DFT results

When Ti6IrBi in Pm-3 (at 6 GPa) is calculated with r2SCAN, the density of states within about 0.2 eV of the Fermi level is 0.978 states/eV per atom.
When CoAg₈ in No. 139 is calculated with vdW-DF-cx, the density of states within about 0.2 eV of the Fermi level is 0.643 states/eV per atom, the spin polarisation near the Fermi level is -59.46 % and the largest spin moment on one atom is 1.724 μB.
When MgSc2Ni in P4/mmm is calculated with BEEF-vdW, the density of states within about 0.2 eV of the Fermi level is 0.828 states/eV per atom and the mean Fermi velocity is 3.670 10⁵ m/s.
We ran SCAN on MoCr₄Al in No. 216 (-0.75% uniaxial strain along [110]) and found that its density of states within about 0.2 eV of the Fermi level is 0.539 states/eV per atom.
We ran MVS on PtAgF₆ in No. 148 (at 8 GPa) and found that its density of states within about 0.2 eV of the Fermi level is 1.002 states/eV per atom.
When GeC in P-4m2 (on the lattice of SiC) is calculated with HSEsol, the density of states within about 0.2 eV of the Fermi level is 0.209 states/eV per atom.
When Ag₃In₂ in No. 70 is calculated with LDA (VWN), the density of states within about 0.2 eV of the Fermi level is 0.308 states/eV per atom.
We ran r2SCAN on IrIn₄ in No. 229 and found that its density of states within about 0.2 eV of the Fermi level is 0.784 states/eV per atom.
When La₃RuSi in No. 221 is calculated with r2SCAN, the density of states within about 0.2 eV of the Fermi level is 0.492 states/eV per atom, the shear modulus (Hill average) is 27.33 GPa, the Young's modulus (Hill average) is 70.95 GPa, the elastic constant C11 is 104.2 GPa, the elastic constant C12 is 35.65 GPa and the elastic constant C44 is 23.47 GPa.
We ran AM05 on VGa in No. 63 and found that its density of states within about 0.2 eV of the Fermi level is 0.595 states/eV per atom and its mean Fermi velocity is 2.880 10⁵ m/s.
We ran MS-PBEl on YPt₂Sn in No. 194 (+1.5% uniaxial strain along [1-100]) and found that its density of states within about 0.2 eV of the Fermi level is 0.439 states/eV per atom.
We ran r2SCAN on FeCo₆Ni₂ in No. 71 (remark: doubtful: two programs disagree under PBEsol) and found that its density of states within about 0.2 eV of the Fermi level is 0.929 states/eV per atom and its spin polarisation near the Fermi level is -70.36 %.
When NaTi2O4 in Imm2 is calculated with vdW-DF2, the density of states within about 0.2 eV of the Fermi level is 0.213 states/eV per atom and the energy relative to the Pnma structure is 69.09 meV/atom.
When TaCo2Al in Fm-3m (+2% biaxial strain in the (110) plane, other dimensions held) is calculated with r2SCAN, the density of states within about 0.2 eV of the Fermi level is 0.205 states/eV per atom, the mean Fermi velocity is 4.870 10⁵ m/s, the spin polarisation near the Fermi level is 99.99 % and the largest spin moment on one atom is 1.184 μB. In experiments on unstrained TaCo2Al (Fm-3m), the ordered moment is 0.75 μB (for Co).
When BaNbS₃ in No. 221 (+1.5% biaxial strain in the (001) plane, other dimensions held) is calculated with AM05, the density of states within about 0.2 eV of the Fermi level is 0.297 states/eV per atom, the energy relative to the unstrained cell is 6.094 meV/atom and the mean in-plane stress, positive in tension is 2.879 GPa.
We ran PBEsol on Mo₃Au in No. 223 and found that its density of states within about 0.2 eV of the Fermi level is 0.689 states/eV per atom.
When L12 PdCu3 in Pm-3m (+2% uniaxial strain along [001]) is calculated with N12-SX, the density of states within about 0.2 eV of the Fermi level is 0.273 states/eV per atom and the mean Fermi velocity is 9.142 10⁵ m/s.
When TaPd₃ in No. 59 (on the lattice of TaNi3) is calculated with HSE06, the density of states within about 0.2 eV of the Fermi level is 0.318 states/eV per atom.
When FeMn₃Ni₃ in No. 160 is calculated with BEEF-vdW, the density of states within about 0.2 eV of the Fermi level is 1.509 states/eV per atom.
We ran BLYP on Sr2CoPO6 in Fm-3m and found that its density of states within about 0.2 eV of the Fermi level is 0.385 states/eV per atom, its spin polarisation near the Fermi level is -99.93 % and its largest spin moment on one atom is 2.770 μB.
We ran v2-sregTM on YPdAl5 in P4/mmm (+1% uniaxial strain along [100], other dimensions held) and found that its density of states within about 0.2 eV of the Fermi level is 0.313 states/eV per atom.
We ran MS-B86bl on BaAlBr₆ in No. 225 (at 1.5 GPa) and found that its density of states within about 0.2 eV of the Fermi level is 1.319 states/eV per atom.
When CrPt₆Tl in No. 123 is calculated with OFR2, the density of states within about 0.2 eV of the Fermi level is 1.050 states/eV per atom, the spin polarisation near the Fermi level is 40.06 % and the largest spin moment on one atom is 2.708 μB.
We ran rev-vdW-DF2 on MnNbS₄ in No. 10 and found that its density of states within about 0.2 eV of the Fermi level is 0.434 states/eV per atom, its spin polarisation near the Fermi level is -64.91 % and its largest spin moment on one atom is 2.208 μB.